compound; space group; system; lab value; method; remark; result
La2NiAu2; C2/m, #12; -; -; r²SCAN+rVV10; -; N(E) within ~0.2 eV of EF 0.567 states/eV per atom
AgAu5Zn3Ga6; P31m, #157; middle pair; -; r²SCAN+SOC; -; N(E) within ~0.4 eV of EF 0.341 states/eV per atom
Mo3Te4; R-3; Ti substituting for Mo, 1 in 12; -; PET-OMat-S (machine-learned potential); -; substitution energy -0.47 eV
InAlPSb; R3m; (11-20) surface, 8.4 Å film; -; PET-OMat-S (machine-learned potential); -; surface formation energy 0.26 J m⁻²
Ta5CdSe12; P31m, #157; far pair; -; HSEsol; -; N(E) within ~0.4 eV of EF 0.397 states/eV per atom
PtPd2Ag6; C2/m; (100) surface, 4.2 Å film; -; PET-OMat-S (machine-learned potential); -; surface formation energy 1.11 J m⁻²
Pd4Ni; R-3m, #166; neutral Ni on the Pd site (next to 3 Ni and 9 Pd), 35-atom cell, Pd-rich; -; PET-OMat-S (machine-learned potential); -; E_f 0.05 eV
NbPd2; Immm; (010) surface, 11.7 Å film; -; BLYP; -; N(E) within ~0.2 eV of EF 0.862 states/eV per atom
ScZrInGa(110) surface; P4mm, #99; 8.7 Å film; -; TASK; -; calculated Eg 0.00 eV
cubic WO3; -; Te incorporated on the W sublattice, 1 in 8; undoped WO3 (P21/c): band gap = 2.7 eV (indirect); WC; -; "calculated largest gap near EF 0.614 eV; calculated gap between the highest occupied and lowest unoccupied levels 0.614 eV"
LiTl2TiCl6(10-10) surface; P-3m1, #164; 17.8 Å film; -; PBEsol; -; magnetic moment 0.10 μ_B/atom
ZrSn3S7Te; P3m1, #156; neutral S vacancy defect (site 3 of 7), 36-atom cell, from the pure elements; -; LDA; doubtful: it includes the strain energy of another functional's geometry; E_f 1.63 eV
Li2NiO2; -; (0001) film, about 10 Å thick, with Na for the outermost Li; -; PBEsol; -; work function Φ 3.06 eV
AgIn3(11-20) surface; P-6m2, #187; 6.5 Å film; -; AM05; doubtful; N(E) within ~0.2 eV of EF 0.377 states/eV per atom
WMo2O8; P-3m1, #164; -; -; MS1; doubtful: it includes the strain energy of another functional's geometry; ΔHf -1.95 eV/atom
La3Y2; R-3m; -; -; PBEsol; -; "N(E) within ~0.2 eV of EF 1.540 states/eV per atom; arithmetic mean of the Voigt and Reuss shear moduli 19.61 GPa; aggregate Young's modulus Y (VRH) 49.08 GPa; elastic tensor component C11 65.15 GPa; elastic tensor component C12 20.33 GPa; elastic tensor component C13 13.75 GPa"
CsPO2H2; Pnma, #62; -; a = 8.378, b = 6.627, c = 7.917 Å (298 K, diffraction, on the paper's own axes); HSE06; -; "cell length a 8.700 angstrom; cell parameter along the b axis 6.675 angstrom; c 8.114 angstrom; density 2.789 g cm⁻³; mean nearest-neighbor separation 1.724 angstrom; closest atom–atom distance 1.422 angstrom"
Sc3Cu2Al; P4/mmm, #123; neutral Al on the Sc site (8-fold site), 24-atom cell, from the pure elements; -; HSE06; doubtful: it includes the strain energy of another functional's geometry; E_f 0.08 eV
Ge4Sb2Te7; R-3m; -; -; r²SCAN+rVV10; -; "calculated largest gap near EF 0.332 eV; calculated gap between the highest occupied and lowest unoccupied levels 0.332 eV"
Y2SnC; P63/mmc; (11-20) surface, 3.6 Å film; -; r2SCAN; doubtful; work function Φ 2.59 eV
Sc3Cu(010) surface; Immm, #71; 4.8 Å film; -; LDA; -; N(E) within ~0.2 eV of EF 2.064 states/eV per atom
ordered BaSe0.5Te0.5; R-3m, #166; Sb incorporated on the Te sublattice, 1 in 7; -; r²SCAN+D3(BJ)-ATM; -; "net μ_spin per cell 1 μ_B; maximum spin magnetic moment on a single atom 0.579 μ_B"
Ag4GeSb3; Pm-3m, #221; -; -; r2SCAN; -; "density 7.910 g cm⁻³; mean nearest-neighbor separation 2.836 angstrom; cell length a 5.672 angstrom; average distance between Ag and its 6 nearest neighbours 2.836 angstrom"
LaCrS3(001) surface; Pnma, #62; 13.0 Å film; -; SevenNet-l3i5 (machine-learned potential); -; surface formation energy 0.70 J m⁻²
BaCuGe3(100) surface; I4mm, #107; 9.0 Å film; -; r²SCAN+SOC; -; work function Φ 3.56 eV
Cr5Ir; P4/mmm; (110) surface, 6.0 Å film; -; r2SCAN; doubtful; calculated Eg 0.00 eV
InGa5AlAs7; R3m; neutral As vacancy (site 5 of 7), 42-atom cell, from the pure elements; -; r2SCAN; doubtful; E_f 2.05 eV
YAgS2; P3m1; -; -; PET-OMat-S (machine-learned potential); -; ΔHf -1.36 eV/atom
Y3ScIn4N8; Cm, #8; Ti incorporated on the In sublattice (site 3 of 4), 1 in 8; -; PBEsol; -; substitution energy -2.97 eV
Cu2Bi5O12; C2/m, #12; neutral O vacancy defect (next to 1 Bi and 2 Cu), 38-atom cell; -; HSE06; -; "N(E) within ~0.4 eV of EF 0.018 states/eV per atom; net μ_spin per cell 4 μ_B; maximum spin magnetic moment on a single atom 1.078 μ_B"
KS; P-62m; N substituting for S (site 1 of 2), 1 in 18; -; r2SCAN; -; "cell length a 8.462 angstrom; c 5.813 angstrom; ⟨dNN⟩ at the dopant site 1.678 angstrom; ΔV/V (per-atom volumes) -1.538 %"
BaPd2Ga; Pmmn, #59; neutral Ba vacancy defect, 32-atom cell, from the pure elements; -; r2SCAN; -; E_f 3.22 eV